First-principles data

At the PBE+U level, GdGePt3 (P4/nmm, no. 129) shows a volume of 18.9 Å³ per atom.
According to PBEsol, In2BAs3 (P3m1) has a volume of 23.2 Å³ per atom.
Measurements on unstrained Cs2O12SrV4 (P4/mmm) find a volume of 18.40 Å³/atom (diffraction). According to MACE-MPA-0+D3(BJ) (machine-learned potential), Cs2O12SrV4 (P4/mmm, no. 123) (-1.5% uniaxial strain along [001]) has a volume of 19.1 Å³ per atom.
At the PET-OMat-S (machine-learned potential) level, As2TiZr (P-6m2, no. 187) (P-6m2 order with 27% unlike pairs) shows a volume of 19.0 Å³ per atom.
In experiments on CZr (Fm-3m), the volume is 12.98 Å³/atom (298 K, diffraction). According to PBEsol, rocksalt CZr has a volume of 12.7 Å³ per atom.
At the r2SCAN level, N3NbZr2 (P-6, no. 174) shows a volume of 12.5 Å³ per atom.
In experiments on unstrained Si3N4 (P31c), the volume is 10.49 Å³/atom (diffraction). At the GFN1-xTB (tight binding) level, alpha-Si3N4 (P31c) (+1% biaxial strain in the (0001) plane) shows a volume of 11.6 Å³ per atom.
At the PBEsol level, HfO4Zr (P4/mmm, no. 123) (at 10 GPa) shows a volume of 10.4 Å³ per atom.
At the PBE+D3(BJ) level, AgAuCl2 (P3m1) shows a volume of 23.4 Å³ per atom.
At the CHGNet 0.3.0 (machine-learned potential) level, AgF6FeK2 (Fm-3m, no. 225) (-2% uniaxial strain along [111]) (remark: not the ground state) shows a volume of 16.8 Å³ per atom.
At the PBE level, AsGa4P2Sb (R3m, no. 160) shows a volume of 23.8 Å³ per atom.
At the MACE-MPA-0+D3(BJ) (machine-learned potential) level, AsGa2N3 (Imm2) (remark: doubtful: it relaxed to a cell whose proportions differ from the given one's by over 8%) shows a volume of 12.9 Å³ per atom.
According to PBEsol, Cd5PbS3Se3 (Cm, no. 8) has a volume of 27.7 Å³ per atom.
At the SevenNet-l3i5 (machine-learned potential) level, NbSi4Ti (F222, no. 22) (+0.75% uniaxial strain along [001]) shows a volume of 14.5 Å³ per atom.
At the PBE level, CdZnO2 (P-6m2) shows a volume of 14.1 Å³ per atom.
According to PET-OMAD-S (machine-learned potential), Ge8STe7 (Pmmm) has a volume of 24.9 Å³ per atom.
According to PBE, FeS6Ta3 (P6322, no. 182) (spins ferromagnetic) has a volume of 16.7 Å³ per atom.
According to PBE, Pb2Si (Imm2) has a volume of 34.9 Å³ per atom.
According to PBE, Al2As2In3Sb3 (Imm2, no. 44) (-1.5% biaxial strain in the (001) plane) has a volume of 30.5 Å³ per atom.
At the PET-OMat-S (machine-learned potential) level, Al6TaTi (P4/mmm, no. 123) shows a volume of 15.9 Å³ per atom.
At the PBE level, GaScAl2O6 (R3) (+0.8% biaxial strain in the (11-20) plane) shows a volume of 10.0 Å³ per atom.
At the RPBE level, BiCuF4 (Cmmm, no. 65) (at 12 GPa) shows a volume of 14.4 Å³ per atom.
At the SevenNet-l3i5 (machine-learned potential) level, Co2Fe2Ni (R3m, no. 160) (-1.5% uniaxial strain along [11-20]) shows a volume of 11.1 Å³ per atom.
At the PBE+U level, F2Fe2K2O3 (C2/m, no. 12) shows a volume of 18.1 Å³ per atom.